Calculated properties

Calculations on a vanadium-on-Hf substitution in Hf₂Au in I4/mmm, #139 (-0.75% biaxial strain in the (001) plane, 1/18 doping) with DFT (PBE) yield an electronic DOS in a window of about ±0.4 eV centered on the Fermi energy of 0.548 states/eV per atom.

With DFT (PBEsol), we obtain for GaInO₃ (112̄0) in R3c, #161 (5.3 Å thick layer) an ionization potential of 6.8 eV.

With DFT (PBE), we obtain for MnFeAlGaF10 in Cm a calculated electronic band gap of 0.7 eV.

With r2SCAN meta-GGA, we obtain for CdMn₃Te₄ in P3̄m1, #164 (remark: not the ground state) a net magnetic moment μ of 1.8 μB per atom.

With DFT (PBE), we obtain for BaSrZn₂Ge₂ in P6̄m2, #187 a unit-cell parameter a of 4.388 Å and a unit-cell edge length c of 9.629 Å.

With DFT-LDA, we obtain for a neutral Pb vacancy in SnPbGe₂Se₄ in Pm, #6 (32-site supercell) a calculated E_LUMO − E_HOMO of 0.000 eV.

With MACE-MPA-0 (machine-learned potential), we obtain for TiSnSi2O8 in P3m1 a volume per atom of 22 Å^3/atom.

With r²SCAN+rVV10, we obtain for anti-CdCl2-type Y₂C (112̄0) (8.9 Å thick layer) an electronic DOS in a window of about ±0.2 eV centered on the Fermi energy of 0.957 states/eV per atom.

Calculations on delta′-NbN (101̄0) (7.7 Å thick layer) with DFT (PBEsol) yield an electronic DOS in a window of about ±0.2 eV centered on the Fermi energy of 0.467 states/eV per atom.

When CuCl (F-43m) is measured, a = 5.416 Å (sphalerite, 298 K) and the density is 4139 kg/m³. Calculations on nantokite (CuCl) with DFT (PBE) yield a unit-cell parameter a of 5.426 Å, a D_calc of 4.116 g/cc, a mean nearest-neighbour (NN) spacing of 2.349 Å and a closest atom–atom distance of 2.349 Å.

With DFT (PBEsol), we obtain for Y₂ScInN₄ (112̄0) in R3m, #160 (6.7 Å thick layer) a mean nearest-neighbour (NN) spacing of 2.157 Å, a distance between the top and bottom atomic planes of the slab of 5.069 Å and a closest atom–atom distance of 2.053 Å.

Calculations on Ga substituting for Ge in WGeSi in I4mm (1 in 9) with DFT (PBE) yield an electronic DOS in a window of about ±0.4 eV centered on the Fermi energy of 0.225 states/eV per atom.

Calculations on Cd₄ZnTe₅ (112̄0) in R3m, #160 (6.8 Å thick layer) with PET-OMAD-S (machine-learned potential) yield a surface energy σ of 0.3 J/m2.

Calculations on hexagonal K₃Sb (0001) (10.7 Å thick layer) with PET-OMat-S (machine-learned potential) yield a surface energy σ of 0.2 J/m2.

Experimentally, InSe (R3m) has a band gap of 1.62 eV (nanostructure, 4 layers, 300 K, Photoluminescence). With PBE+D3(BJ), we obtain for a nanosheet of γ-InSe in R3m, #160 (1L) a calculated electronic band gap of 1.6 eV.

Calculations on a neutral P vacancy (next to 1 Al and 3 In) in AlIn5P2As3Sb in P1 (36-atom cell) with r2SCAN meta-GGA yield an average outward displacement of the defect's nearest neighbors of -0.130 Å and a maximum atomic displacement in the host lattice of 0.489 Å.

With PET-OMat-S (machine-learned potential), we obtain for the (101) surface of L10 NiFe in P4/mmm (12.3 Å film) a surface energy σ of 2.1 J/m2.

With DFT (PBEsol), we obtain for neutral H in an interstitial position in ZrSnS₄ in Imma, #74 (24-atom cell, μi = μi(pure element)) a formation energy E_f of -0.1 eV.

Calculations on CoAgCu2Al6 in P3m1 with DFT (PBEsol) yield a unit-cell parameter a of 4.138 Å and a unit-cell edge length c of 10.02 Å.

Calculations on a (0001)-oriented film of Ag (ca. 14 Å thick, outermost silver exchanged for copper) with DFT (PBE) yield a mean nearest-neighbour (NN) spacing of 2.763 Å, a vertical distance between the top and bottom atoms of 11.31 Å and a separation between a replacement atom and the closest atom in the rest of the thin film of 2.681 Å.

Calculations on BaSrHf₂O₆ in I4̄2m, #121 with DFT (PBE) yield a unit-cell parameter a of 5.852 Å, a unit-cell edge length c of 8.370 Å, a D_calc of 7.854 g/cc, a mean nearest-neighbour (NN) spacing of 2.221 Å and a mean Hf–neighbor distance (6 nearest neighbors) of 2.093 Å.

Calculations on Zn₅S₄Se in R3m, #160 with DFT (PBEsol) yield a unit-cell parameter a of 3.826 Å and a unit-cell edge length c of 46.98 Å.

Calculations on AuAg₂ (0001) in P3̄m1, #164 (14.5 Å thick layer) with EAM (force field) yield a surface energy σ of 0.8 J/m2.

When TiO2 (rutile, P42/mnm) is measured, the mean surface energy is 2.2 J/m² (calorimetry). With DFT (PBE), we obtain for rutile TiO₂ (100) (9.3 Å thick layer) a surface energy σ of 0.6 J/m2.